Formula	Symmetry	System	Method	Remark	Result	expt.
Ag2SrGeS4	I222	-	HISS+SOC	-	calculated smallest direct gap 2.163 eV	-
1T-TaTe2	P-3m1	two-dimensional crystal, layer count 4	r2SCAN+D3(BJ)	-	work function φ 4.5 eV	-
ordered AlAs0.5Sb0.5	Pmc21	(010) face, 21.7-Å-thick slab	DFT-HSE06	-	specific surface energy 0.6 J/m²	-
ordered Sn0.5Ge0.125Si0.375	Amm2	F_i^×, 32-atom supercell, referenced to the pure elements	PET-MAD-S 1.6+D3(BJ) (machine-learned potential)	-	defect formation enthalpy ΔHf -2.6 eV	-
Sn2GeTe4	P-1	Sb_Sn, substituted fraction x = 1/10	DFT-r2SCAN	-	cell parameter a 4.190 Å; lattice constant b 7.381 Å; lattice constant c 8.296 Å; avg. dopant–NN distance (6 neighbors) 3.077 Å; relative variation of the volume per atom 0.343 %	-
Nb4ZnSi	P4/mcc	(101) surface, 3.9 Å film	DFT-HSE06	-	electronic DOS in a window of about ±0.2 eV centered on the Fermi energy 0.461 states/eV per atom	-
Al5Rh4Ir	P4/mmm	H_i^×, 40-atom supercell, referenced to the pure elements	DFT-r2SCAN	-	defect formation enthalpy ΔHf 1.5 eV	-
PtNiPd4Co2	Pm	-	DFT-PBEsol	-	net magnetic moment μ 0.8 μB per atom	-
BaCoRhGe2	I-4m2	-	PET-OMat-S (machine-learned potential)	without LO-TO splitting	highest Γ-point phonon frequency 274 cm⁻¹	-
Mn4HfAs2	P42/mnm	(100) face, 10.4-Å-thick slab	DFT-r2SCAN	-	net magnetic moment μ 1.4 μB per atom	-
PdSe	R3m	(11-20) face, 15.9-Å-thick slab	rMS-RPBEl	-	calculated electronic band gap 0.0 eV	bulk PdSe (P42/m): band gap 0.2 eV (thermal gap)
TaNbSi	Fmmm	(110) surface, 4.4 Å film	DFT-r2SCAN	-	electronic DOS in a window of about ±0.2 eV centered on the Fermi energy 0.654 states/eV per atom	-
AgBO2	C2/c	(001) face, 7.6-Å-thick slab	GW (G0W0 from r2SCAN)	-	calculated smallest direct gap 5.013 eV	-
CaAuAs	P-6m2	(11-20) surface, 15.2 Å film	r2SCAN+rVV10+SOC	-	work function φ 3.9 eV	-
MnNb3Se6	P6322	Ti_Nb (site 2 of 2), substituted fraction x = 1/12	DFT-r2SCAN	-	substitution energy E_sub -0.3 eV	-
Au2Nb3Zr3	R32	-	OFR2	-	electronic DOS in a window of about ±0.4 eV centered on the Fermi energy 0.755 states/eV per atom; energy relative to the composition-weighted average of Nb3Au and Zr3Au in their Pm-3n forms -20.42 meV/atom	-
GaFeZr4	P4/mcc	(110) face, 13.7-Å-thick slab	HISS	-	electronic DOS in a window of about ±0.2 eV centered on the Fermi energy 0.645 states/eV per atom	-
PtIr6Fe	P4/mmm	-	DFT-r2SCAN	-	cell parameter a 3.846 Å; lattice constant c 7.644 Å	-
RbFr4Br5	Immm	(100) face, 10.2-Å-thick slab	DFT-r2SCAN	-	EA 1.3 eV	-
HfZrCTe	P63mc	neutral Te vacancy, 32-atom cell, from the pure elements	PET-OMAD-S (machine-learned potential)	-	defect formation enthalpy ΔHf 2.5 eV	-
α-cristobalite GeO2	P41212	(001) face, 9.0-Å-thick slab	DFT-HSE06	-	calculated electronic band gap 4.0 eV	bulk GeO2 (rutile, P42/mnm): band gap 4.68 eV (10 K, optical absorption)
Co4Rh2Ir	C2/m	-	DFT-PBEsol	-	frequency of the lowest Γ-point optical mode (negative values denote imaginary frequencies) 110.0 cm⁻¹	-
AgSrSi	P63/mmc	Ga_Si, substituted fraction x = 1/8	DFT-PBEsol	-	electronic DOS in a window of about ±0.4 eV centered on the Fermi energy 0.719 states/eV per atom	-
Pb7S5SeTe	Cm	v_S^× (site 2 of 5), supercell of 42 atoms	DFT-HSE06	-	mean radial displacement of the defect's first coordination shell (positive outward) -0.071 Å; largest host-atom relaxation distance 0.107 Å	-
IrRuY8Se6	Immm	-	DFT-r2SCAN	-	volume per atom 24 A^3/atom	-
GaAl2AsSb2	I-4m2	(100) surface, 10.6 Å film	HISS	-	calculated smallest direct gap 1.595 eV	-
SnSc2S4	P4/mmm	N_S (next to 4 Sc and 2 Sn), N doping level: 12.5%	DFT-r2SCAN	-	cell parameter a 5.160 Å; lattice constant c 5.197 Å; avg. dopant–NN distance (6 neighbors) 2.421 Å; relative variation of the volume per atom -7.444 %	-
Ni3Ba	R-3m	(11-20) face, 4.1-Å-thick slab	DFT (LDA)	-	net magnetic moment μ 0.3 μB per atom	-
ZrSe2I2	C2/m	-	r2SCAN+SOC	doubtful: it includes the strain energy of another functional's geometry	enthalpy of formation -1.1 eV atom⁻¹	-
Sc4O5	I4/m	-	DFT-HSE06	-	electronic DOS in a window of about ±0.2 eV centered on the Fermi energy 0.255 states/eV per atom	-
AlNi8	I4/mmm	N_i^×, supercell of 27 atoms	DFT-PBEsol	-	electronic DOS in a window of about ±0.4 eV centered on the Fermi energy 1.365 states/eV per atom; spin polarization near the Fermi level -28.15 %; total spin magnetic moment of the cell 6.553 μB; maximum atom-resolved spin moment 0.364 μB	-
Rh4PtAl5	P4/mmm	neutral Al vacancy (site 3 of 3), 40-atom cell, from the pure elements	MACE-MPA-0 (machine-learned potential)	-	defect formation enthalpy ΔHf 2.5 eV	-